| crystal | symmetry | system | theory | remark | result | experiment |
|---|---|---|---|---|---|---|
| CaF2-type platinum dialuminide | - | biaxial ε∥ = +1.6%, (110) plane | DFT-PBEsol | - | resistivity at 300 K 7.1 μΩ cm | - |
| ZnTe | F-43m | - | SevenNet-l3i5 (machine-learned potential) | without LO-TO splitting | top optical phonon 169 cm⁻¹ | highest zone-centre phonon = 177 cm⁻¹ (zinc blende, single crystal, 300 K, off-resonance Raman) |
| omega-phase titanium | - | - | DFT-PBEsol | - | resistivity at 300 K 50.8 μΩ cm | Ti (α, hcp, P63/mmc): resistivity = 42 μΩ cm (293 K) |
| hexagonal Be (beryllium) | P6₃/mmc, no. 194 | - | DFT-PBEsol | - | density 1.905 g/cm³; mean distance to the nearest neighbour 2.208 Å; lattice constant a 2.255 Å; lattice constant c 3.567 Å; mean distance from the Be site to its 12 nearest neighbours 2.232 Å | density = 1850 kg/m³ (at STP), a = 2.286, c = 3.584 Å (hcp) |